Simulation summary

compound, symmetry, system, functional, remark, average volume per atom [Å³ per atom], experimental value
PbSeS, Pmn21, -, AM05, -, 30, -
Sn2OFBr, "Cmme, no. 67", -, DFT (PBEsol), -, 20, -
Y4AsN3, Pm-3m, -, PET-OMat-S (machine-learned potential), -, 18, -
Ca3MgPAsI2, "Pm, no. 6", -, r²SCAN+rVV10, -, 29, -
NaScCu2Cl6, "R-3, no. 148", -, DFT (PBEsol), -, 22, -
VTiTaO6, "P4_2nm, no. 102", -, DFT (PBEsol), -, 11, -
ordered In0.5Ga0.5S0.5Se0.5, "R3m, no. 160", biaxially strained by -1% in the (0001) plane, vdW-DF-cx, -, 25, -
half-Heusler VFeSb, -, -, DFT (PBEsol), -, 16, -
NbTa2W3, "P-3m1, no. 164", -, r²SCAN+SOC, -, 17, -
Ti3WCu2, "P4/mmm, no. 123", -, BLYP, -, 16, -
Mg4IrCu, I422, at 7.5 GPa, r²SCAN+SOC, -, 16, -
Mo2Ag2Cu, "I4mm, no. 107", pressure: 12 GPa, HSE12s+SOC, -, 14, -
Ra2AsPH2, "Pm, no. 6", -, PET-MAD-S 1.6 (machine-learned potential), -, 27, -
anatase hafnia, -, under uniaxial strain of +1% in the [001] direction, PET-OMAD-S+D3(BJ) (machine-learned potential), -, 14, unstrained HfO2 (P21/c): volume 11.53 Å³/atom (diffraction)
IrRhZnSn, "F-43m, no. 216", -, r²SCAN+rVV10+SOC, -, 15, -
ordered Mg0.75Zn0.25Se, "R-3m, no. 166", -, WC, -, 20, -
SeICl, "P1, no. 1", -, HSE06+D3, -, 39, -
Ca4BiTe2Br, "I4/mmm, no. 139", -, PBEsol0, -, 31, -
dimolybdenum nitride, "R-3m, no. 166", -, vdW-DF3-opt1, -, 12, Mo2N (I41/amd): volume 11.76 Å³/atom (diffraction)
Pb3HfTi2O9, "P4mm, no. 99", -, r²SCAN+rVV10, doubtful: it relaxed to a cell whose proportions differ from the given one's by over 8%, 13, -
Zr4LiAg, P4/mmm, -, DFT (PBEsol), -, 21, -
chalcopyrite AgInS2, I-42d, +2% uniaxial strain along [100], DFT (PBEsol), -, 24, unstrained AgInS2 (I-42d): volume 24.16 Å³/atom (diffraction)
Sb2Se2Te, R-3m, -3% uniaxial strain along [11-20], vdW-DF3-opt1, -, 28, unstrained Sb2Se2Te (R3m): volume 28.79 Å³/atom (diffraction)
Cu3Ga, I4/mmm, -, DFT (PBEsol), -, 12, -